{"compound": "PtReS₂Se₂", "space_group": "#6", "method": "OFR2", "density of states within about 0.2 eV of the Fermi level [states/eV per atom]": 0.563}
{"compound": "NaSeO₄", "space_group": "#2", "method": "DFT (PBEsol)", "mean electron mass [m_e]": 0.95}
{"compound": "Ta-Ni compound TaNi₃", "space_group": "#59", "method": "r2SCAN+rVV10", "volume [Å³/atom]": 12, "experiment": "volume 12.34 Å³/atom (diffraction)"}
{"compound": "Ti₃ZrHf₂Ge₂Si", "space_group": "#38", "method": "MACE-MPA-0 (machine-learned potential)", "remark": "without LO-TO splitting", "top optical phonon [cm-1]": 398}
{"compound": "C₆H₄ClNO", "space_group": "#4", "system": "biaxially strained by +2% in the (100) plane, cell otherwise fixed", "method": "rVV10", "calculated band gap [eV]": 0.5}
{"compound": "Ni5Si", "space_group": "P-62m", "system": "on the lattice of Cu5Si", "method": "DFT (LDA)", "density of states within about 0.2 eV of the Fermi level [states/eV per atom]": 1.478}
{"compound": "Hf-Fe-Al compound HfFe₂Al", "space_group": "#225", "system": "uniaxial strain ε = +2% along [110]", "method": "PBEsol+DMFT", "calculated band gap [eV]": 0.0}
{"compound": "Al₂In₅As₃Sb₄", "space_group": "#160", "method": "PET-OMAD-S (machine-learned potential)", "energy of formation [eV/atom]": -0.1}
{"compound": "B₈P₆SbAs", "space_group": "#38", "system": "uniaxial strain ε = -1.2% along [001]", "method": "GLLB-SC", "hole mass (harmonic mean over directions) [m_e]": 0.292}
{"compound": "BiTe (bismuth telluride)", "space_group": "#123", "method": "DFT (PBEsol)", "energy of formation [eV/atom]": -0.1, "experiment": "BiTe (P-3m1): formation enthalpy -34 kJ/mol, or -0.1762 eV/atom (298 K, EMF of concentration cells)"}
{"compound": "Ti-W compound Ti₂W₅", "space_group": "#69", "system": "-1.5% isotropic strain within the (001) plane", "method": "EAM (force field)", "volume [Å³/atom]": 16}
{"compound": "Ca-Pt-Au compound Ca₂PtAu", "space_group": "#38", "system": "+2.4% uniaxial deformation along [100], cell otherwise fixed", "method": "WC", "density of states within about 0.2 eV of the Fermi level [states/eV per atom]": 0.355, "mean Fermi velocity [10⁵ m/s]": 6.761}
{"compound": "Zn₆STe₅", "space_group": "#156", "system": "+3% isotropic strain within the (10-10) plane", "method": "hybrid DFT (HSE06)", "calculated band gap [eV]": 1.2}
{"compound": "HgAu₂GeS₄", "space_group": "#121", "method": "WC", "remark": "doubtful: it includes the strain energy of another functional's geometry", "energy of formation [eV/atom]": -0.1}
{"compound": "Nb-V-Fe compound Nb₃V₃Fe₂", "space_group": "#69", "system": "Fmmm ordering, 50% unlike pairs", "method": "PET-OMat-S (machine-learned potential)", "energy of formation [eV/atom]": 0.0}
{"compound": "Sr₃Ga₃Ge₂TaO₁₄", "space_group": "#150", "system": "+1% isotropic strain within the (0001) plane", "method": "MACE-MPA-0 (machine-learned potential)", "volume [Å³/atom]": 14}
{"compound": "Cu-Fe-Al compound Cu₂FeAl", "space_group": "#225", "method": "EAM (force field)", "remark": "not the ground state", "volume [Å³/atom]": 13}
{"compound": "MgSn₃O₄ (magnesium tin oxide)", "space_group": "#99", "method": "N12", "mean electron mass [m_e]": 0.45}
{"compound": "Ta-Nb-Mo compound Ta₃NbMo₄", "space_group": "#123", "method": "DFT (r2SCAN)", "energy of formation [eV/atom]": -0.2}
{"compound": "Mg-Gd-Pd-In compound MgGdPd₄In₂", "space_group": "#166", "method": "DFT (r2SCAN)", "net moment [μB/atom]": 0.9}
{"compound": "NaAg₃SnTe₄ (sodium silver tin telluride)", "space_group": "#215", "method": "SevenNet-l3i5 (machine-learned potential)", "remark": "without LO-TO splitting", "top optical phonon [cm-1]": 148}
{"compound": "Ba₂Cu₂Cd₂Te₅ (barium copper cadmium telluride)", "space_group": "#1", "system": "at 1.5 GPa", "method": "DFT (r2SCAN)", "mean electron mass [m_e]": 0.36}
{"compound": "Pt-Ag-In compound Pt₃AgIn₂", "space_group": "#123", "method": "MS2", "calculated band gap [eV]": 0.0}
{"compound": "C15 Co₂Zr", "method": "EAM (force field)", "volume [Å³/atom]": 14, "experiment": "volume 13.89 Å³/atom (diffraction)"}